| crystal | symmetry | system | theory | remark | result | experimental value |
|---|---|---|---|---|---|---|
| Al2B3GaSb6 | P3m1, no. 156 | - | PBEsol | - | formation energy 0.31 eV/atom | - |
| CSiZr2 | R-3m, no. 166 | - | PET-OMat-S (machine-learned potential) | - | formation energy -0.75 eV/atom | - |
| ReTe4W | P-6m2, no. 187 | external pressure of 1 GPa | LDA | - | density of states within about 0.2 eV of the Fermi level 0.605 states/eV per atom; largest spin moment on one atom 0.000 μB | - |
| cubic perovskite O3SrZr | - | - | LDA | - | theoretical band gap 3.27 eV | - |
| Sc2Co3Si | P63/mmc | - | PBE | - | largest spin moment on one atom 0.000 μB | - |
| H2HgO4Sn | Pmc21, no. 26 | - | HSE06@PBE | - | theoretical band gap 1.73 eV | - |
| MoSSe3V | P3m1, no. 156 | - | r2SCAN | - | largest spin moment on one atom 1.085 μB | - |
| GaBNSb | P-6m2 | - | vdW-DF-cx | - | volume 17.7 Å³/atom | - |
| SiO2 | P6222 | +2% uniaxial strain along [11-20] | PBE0@PBE | - | theoretical smallest direct gap 8.340 eV | unstrained SiO2 (P42/mnm): optical gap 8.75 eV (single crystal, 290 K, optical absorption threshold) |
| As2GeOSi | Cc, no. 9 | - | SevenNet-l3i5 (machine-learned potential) | without LO-TO splitting | highest zone-center phonon frequency 760 cm-1 | - |
| Si2N2O | Cmc21 | - | MACE-MPA-0+D3(BJ) (machine-learned potential) | - | formation energy -1.81 eV/atom | formation enthalpy -887.5 kJ/mol (sinoite, 298.15 K) |
| CoGeNiSi | Pmm2, no. 25 | -2% isotropic strain within the (100) plane | r2SCAN | - | lattice constant a 3.074 Å; lattice constant b 3.293 Å; lattice constant c 4.668 Å; density 7.671 g/cm³; mean distance to the nearest neighbour 2.306 Å; shortest distance from Co to its first shell of neighbours 2.325 Å | - |
| wurtzite AlAs | P63mc, no. 186 | [11-20] axis strained uniaxially by -2.4% | PBEsol | - | theoretical smallest direct gap 1.695 eV | unstrained AlAs (F-43m): smallest direct gap 3.13 eV (Gamma-Gamma) |
| Sb2Se2SnTe2 | - | two-dimensional (2D) nanosheet | LDA | doubtful | ionization energy 4.84 eV | - |
| O2Pt | - | two-dimensional (2D) nanosheet | PBE | - | mean in-plane Young's modulus of the sheet 132.1 N/m | - |
| Al3As4Ga | P-4m2, no. 115 | - | PET-OMAD-S (machine-learned potential) | - | volume 22.9 Å³/atom | - |
| MoReS4 | Cm | - | PBE+D3(BJ) | - | volume 17.0 Å³/atom | - |
| PtS2Se2Zr | - | two-dimensional (2D) nanosheet, uniaxial strain of +4.5% parallel to the shortest primitive vector | GFN1-xTB (tight binding) | - | theoretical band gap 0.45 eV | - |
| Cd2STe | P-4m2, no. 115 | +1% isotropic strain within the (110) plane | Stillinger-Weber (force field) | without LO-TO splitting | highest zone-center phonon frequency 359 cm-1 | - |
| B2Fe3Ni | Fmm2, no. 42 | [001], [100] shear strain component = +2.25% | AM05 | - | density of states within about 0.2 eV of the Fermi level 0.740 states/eV per atom; spin polarisation near the Fermi level -19.13 %; largest spin moment on one atom 1.999 μB | - |
| Zn2SSe | P3m1 | - | PBEsol | - | mean electron effective mass 0.13 m_e | - |
| ScIn2GaN4 | P3m1 | -2.4% biaxial strain in the (0001) plane | PBE | - | theoretical band gap 0.82 eV | - |
| W2Se3Te | - | sheet | PBEsol | - | mean electron effective mass 0.39 m_e | - |
| PtRu4 | P-3m1, no. 164 | - | PET-OMat-S (machine-learned potential) | without LO-TO splitting | highest zone-center phonon frequency 261 cm-1 | - |
| CrLiO4Ti | Imma, no. 74 | - | PBEsol | - | largest spin moment on one atom 2.569 μB | - |
| AuCu3-type YIn3 | Pm-3m | - | CHGNet 0.3.0 (machine-learned potential) | - | longitudinal speed of sound in a polycrystal 2.774 km/s; transverse speed of sound in a polycrystal 0.845 km/s; elastic Debye temperature 97.80 K | - |
| BaBiNaO6Ti | F-43m, no. 216 | - | MACE-MPA-0 (machine-learned potential) | - | bulk modulus 127 GPa | - |
| BaO6SrZr2 | I-42m, no. 121 | - | PBEsol | - | density 5.903 g/cm³; mean distance to the nearest neighbour 2.211 Å; lattice constant a 5.814 Å; lattice constant c 8.377 Å; mean distance from the Zr site to its 6 nearest neighbours 2.094 Å | - |
| C5Si4Sn | P3m1, no. 156 | [11-20] axis strained uniaxially by +1.5% | PET-OMAD-S+D3(BJ) (machine-learned potential) | - | volume 11.3 Å³/atom | - |
| Si5Sn3 | P3m1, no. 156 | - | GFN1-xTB (tight binding) | - | volume 25.7 Å³/atom | - |
| Ge3Ga2Te6 | R3m | - | rev-vdW-DF2 | - | volume 27.3 Å³/atom | - |
| Rh3Se8 | R-3, no. 148 | - | PW91 | - | density of states within about 0.4 eV of the Fermi level 0.287 states/eV per atom | - |